| formula | space group | case | observed | method | remark | result |
|---|---|---|---|---|---|---|
| silver arsenide (Ag3As) | P63cm, #185 | +3% biaxial strain parallel to (0001) | - | PET-OMAD-S (machine-learned potential) | - | cell volume per atom 18.3 Å^3/atom |
| delta-WN | P-6m2 | -0.5% uniaxial strain along [1-100] | unstrained WN (MoC type, hexagonal, P-6m2): a = 2.899, c = 2.832 Å; unstrained WN (hexagonal, P-6m2): density 15940 kg/m³ | PBEsol | - | unit-cell edge length a 2.837 angstrom; c 2.883 angstrom; theoretical density 16.30 g/cm3; average nearest-neighbor distance ⟨d_NN⟩ 2.182 angstrom; distance from tungsten to the closest atom in its first coordination shell 2.182 angstrom; d_max from W to its first coordination shell 2.185 angstrom |
| Ca2LaCP | P4mm | - | - | PBEsol | - | DOS within ~0.2 eV of E_F 0.111 states/eV per atom |
| AgIn | P2/m, #10 | - | - | r2SCAN | - | theoretical density 8.909 g/cm3; average nearest-neighbor distance ⟨d_NN⟩ 2.913 angstrom |
| CaZrO2Se | P4/mmm, #123 | - | - | HSE06 | - | computed minimum direct band gap 3.621 eV |
| HfMo2Si2 | I4/mmm, #139 | - | - | r2SCAN | - | DOS within ~0.2 eV of E_F 0.900 states/eV per atom |
| chromium disulfide (CrS2) | Fd-3m, #227 | -1.5% biaxial strain parallel to (001) | - | PBEsol | - | cell volume per atom 16.5 Å^3/atom |
| LaScSb | I4/mmm, #139 | - | - | PET-OMAD-S (machine-learned potential) | - | cell volume per atom 27.8 Å^3/atom |
| ZrSiC2 | P63mc, #186 | - | - | PBE | - | cell volume per atom 13.5 Å^3/atom |
| CaMg2Bi2 | P-3m1, #164 | -1.5% strain applied along the [0001] axis | - | LDA (VWN) | - | computed minimum direct band gap 0.388 eV |
| Co2TlS2 | I4/mmm, #139 | - | - | PET-OMat-S (machine-learned potential) | - | ΔE_f -0.36 eV per atom |
| SrPbZrTiO6 | P4mm, #99 | +3% strain applied along the [001] axis | - | HSE06 | - | computed band gap 3.26 eV |
| NaLaAl2Ge2 | Pmm2, #25 | - | - | PBEsol | - | cell volume per atom 23.2 Å^3/atom |
| nickel monoboride (NiB) | Pnma, #62 | - | - | PBEsol | - | density of states at the Fermi energy 0.391 states/eV per atom |
| lithium chloride (LiCl) | P63/mmc, #194 | - | LiCl (Fm-3m): formation enthalpy -408.5 kJ/mol (compiled standard enthalpy) | PBE | - | ΔE_f -1.74 eV per atom |
| Sn2PtTe6 | P-3m1, #164 | - | - | PBE+D3(BJ) | - | ΔE_f -0.23 eV per atom |
| Ta5B6 | Cmmm | - | - | SevenNet-0 (machine-learned potential) | - | ΔE_f -0.82 eV per atom |
| wurtzite gallium phosphide | P63mc, #186 | +0.75% biaxial strain parallel to (0001) | unstrained GaP (zincblende, F-43m): electron mass 0.35 m_e (X minimum) | r2SCAN | - | electron band mass 0.19 mₑ |
| PbCdTe2 | R3m, #160 | - | - | GLLB-SC | - | directionally averaged hole effective mass (harmonic mean) 0.565 mₑ |
| hafnium nitride (HfN) | P63/mmc, #194 | +3.6% [0001] uniaxial strain, lateral dimensions fixed | - | MACE-MPA-0 (machine-learned potential) | - | lowest Γ-point phonon frequency excluding acoustic modes (imaginary reported as negative) 103.7 cm^-1 |
| TiSnS4 | I-4, #82 | - | - | r2SCAN | - | lowest Γ-point phonon frequency excluding acoustic modes (imaginary reported as negative) 80.53 cm^-1 |
| In3Al3Sb3PAs2 | Cm, #8 | at 2 gigapascals | - | CHGNet 0.3.0 (machine-learned potential) | doubtful: it relaxed to a cell whose proportions differ from the given one's by over 8% | cell volume per atom 27.1 Å^3/atom |
| Sc2Ge2O5 | P-3m1, #164 | - | - | LDA | - | cell volume per atom 12.4 Å^3/atom |
| Na3Hg2 | P4/mbm, #127 | - | Na3Hg2 (P42/mnm): formation enthalpy -96 kJ/mol (298 K) | PET-OMAD-S (machine-learned potential) | - | ΔE_f -0.19 eV per atom |